Simulation summary

Task: estimate the DFT (LDA) result for ordered Ga0.2Al0.8As (R3m).
Answer: volume per atom 22.3 Å³/atom

Task: estimate the WC result for ordered Sr0.5Ca0.5RuO3 (Imm2) ([100] axis strained uniaxially by +2%).
Answer: electronic DOS in a window of about ±0.2 eV centered on the Fermi energy 0.526 states/eV per atom, spin polarisation of the electronic states near the Fermi level -26.85 % and largest atomic spin magnetic moment 1.212 μ_B

Task: estimate the MACE-MPA-0 (machine-learned potential) result for Sn2Pb3Si3 (P3m1).
Answer: lowest Γ-point phonon frequency excluding acoustic modes (imaginary reported as negative) 20.42 cm-1

Q: What does DFT (LDA) give for a 2D sheet of WSSe?
A: The mean 2D Young's modulus is 142.3 N/m.

Q: What does PBEsol+U give for perovskite strontium cobaltite ((111) biaxial strain, ε = +2%)?
A: The net magnetic moment μ is 0.66 μB per atom.
In the lab, unstrained SrCoO3 (cubic perovskite, Pm-3m) shows a saturation moment per atom of 0.5 μB.

Task: estimate the CHGNet 0.3.0 (machine-learned potential) result for MoZr2SiO8 (P-42m) (under 7.5 GPa pressure).
Answer: volume per atom 10.5 Å³/atom

Task: estimate the optB88-vdW result for Sr2TiNbO6 (P4/mmm).
Answer: electronic DOS in a window of about ±0.2 eV centered on the Fermi energy 0.208 states/eV per atom

Task: estimate the PBE+D3(BJ) result for 2H-SnS2 (P-3m1) (+1.5% shear strain between [11-20] and [0001]).
Answer: strain energy 0.178 meV atom⁻¹ and shear stress τ 0.165 GPa

Task: estimate the MS2 result for Co3Ni2Si10 (Immm) (+2.4% uniaxial strain along [100]).
Answer: electronic DOS in a window of about ±0.4 eV centered on the Fermi energy 0.204 states/eV per atom, strain energy 4.061 meV atom⁻¹ and uniaxial stress (tension positive) 4.189 GPa

Task: estimate the DFT (r2SCAN) result for Pb2SnSeTe2 (Imm2).
Answer: theoretical bandgap 0.44 eV

Task: estimate the PET-OMat-S (machine-learned potential) result for ordered AlAs0.25Sb0.75 (R3m).
Answer: ΔEf -0.20 eV per atom

Task: estimate the DFT (PBEsol) result for Fe5Pt3 (Cmmm).
Answer: net magnetic moment μ 1.93 μB per atom

Task: estimate the PET-MAD-S 1.6+D3(BJ) (machine-learned potential) result for ordered In0.5Ga0.5S0.75Se0.25 (P3m1) ((0001) biaxial strain, ε = +1.5%).
Answer: strain energy 3.817 meV atom⁻¹ and average in-plane normal stress (+ tensile, − compressive) 1.622 GPa

Q: What does DFT (PBEsol) give for Hg2CdSTe2 (Imm2) (remark: doubtful)?
A: The shear modulus (VRH average) is 13.42 GPa, the VRH Young's modulus is 36.74 GPa, the Poisson's ratio (Voigt–Reuss–Hill average) is 0.369, the speed of sound (longitudinal, polycrystalline) is 3.017 km/s, the transverse elastic wave velocity in the polycrystal is 1.374 km/s and the Debye temperature from elastic constants is 146.5 K.

Task: estimate the DFT (PBE) result for titanium orthosilicate (Pnc2) ((001) biaxial strain, ε = -2%).
Answer: a 4.662 Å, b 4.316 Å, length of lattice vector c 5.317 Å, D_calc 4.345 g/cm^3, mean nearest-neighbour distance 1.771 Å and distance from silicon to the closest atom in its first coordination shell 1.716 Å

Task: estimate the rev-vdW-DF2 result for Zn4SnSeTe4 (P4mm).
Answer: ΔEf -0.02 eV per atom

Q: What does DFT (PBE) give for Au2AgCu (Fm-3m)?
A: The volume per atom is 16.7 Å³/atom.

Q: What does DFT (PBE) give for ordered W0.75Mo0.25Ge0.25Si1.75 (Amm2) (+3% (010) biaxial strain, out-of-plane dimension fixed)?
A: The electronic DOS in a window of about ±0.4 eV centered on the Fermi energy is 0.200 states/eV per atom, the strain energy is 37.92 meV atom⁻¹ and the average in-plane normal stress (+ tensile, − compressive) is 13.54 GPa.

Task: estimate the DFT (PBEsol) result for Co2NiSi6 (Cmcm).
Answer: ΔEf -0.57 eV per atom

Q: What does LDA+U give for α-V2O5 (Pmmn)?
A: The theoretical bandgap is 1.91 eV.
When it is measured, the optical gap is 2.38 eV (orthorhombic layered (Pmmn), optical reflectance).

Task: estimate the DFT (PBE) result for ordered In0.25Al0.75As (R3m) ((0001) biaxial strain, ε = -0.8%).
Answer: electron effective mass 0.07 m0

Q: What does DFT (r2SCAN) give for LuGa2AlO6 (R3)?
A: The directionally averaged hole effective mass (harmonic mean) is 2.740 m0, the shear modulus (VRH average) is 91.19 GPa, the VRH Young's modulus is 237.4 GPa, the single-crystal elastic constant C11 is 372.0 GPa and the single-crystal elastic constant C12 is 176.3 GPa.

Q: What does DFT (PBEsol) give for ordered Zn3P1.5As0.5 (R-3m)?
A: The volume per atom is 18.3 Å³/atom.

Q: What does PBE+D3 give for ordered GaP0.25As0.5Sb0.25 (P1)?
A: The volume per atom is 24.1 Å³/atom.

Q: What does PET-OMat-S (machine-learned potential) give for ordered KTa0.5Nb0.5O3 (P4/mmm) (+4.5% [100] uniaxial strain, lateral dimensions fixed)?
A: The strain energy is 27.36 meV atom⁻¹ and the uniaxial stress (tension positive) is 13.68 GPa.

Q: What does DFT (PBE) give for Ti2CN (P4/mmm)?
A: The single-crystal elastic constant C13 is 124.2 GPa, the single-crystal elastic constant C33 is 543.2 GPa, the single-crystal elastic constant C44 is 191.9 GPa, the intraband plasma frequency ωp (isotropic average) is 5.757 eV, the basal-plane Drude plasma energy ħω_p is 5.646 eV and the ωp ∥ c is 5.975 eV.

Task: estimate the SCAN result for wolframite-type scandium tantalate (P2/c) (remark: doubtful: it includes the strain energy of another functional's geometry).
Answer: total energy with respect to the P-4m2 structure -152.0 meV atom⁻¹

Task: estimate the DFT (PBEsol) result for ordered W0.5Mo0.5SSe (P3m1).
Answer: theoretical bandgap 0.70 eV
Measurements on W0.5Mo0.5SSe (alloy, P63/mmc) find an optical gap of 1.74 eV (nanostructure, UV-Vis absorbance).

Task: estimate the DFT (LDA) result for w-boron nitride (remark: doubtful: it includes the strain energy of another functional's geometry).
Answer: ΔEf -1.59 eV per atom
Experimentally, it has a formation enthalpy of -262 kJ/mol (w-BN (wurtzitic), 298 K, derived from measured w-BN to h-BN transformation enthalpy, differential scanning calorimetry).

Task: estimate the PBE0 result for Cd2ZnS2Se (P3m1).
Answer: theoretical bandgap 2.11 eV

Task: estimate the DFT (r2SCAN) result for Pt4Pd2Ge3 (Amm2) (on the lattice of Pt4Ni2Ge3).
Answer: electronic DOS in a window of about ±0.2 eV centered on the Fermi energy 0.240 states/eV per atom

Task: estimate the PW91 result for ordered K0.5Na1.5Ga3 (I4mm) (under 4.5 GPa pressure).
Answer: electronic DOS in a window of about ±0.2 eV centered on the Fermi energy 0.056 states/eV per atom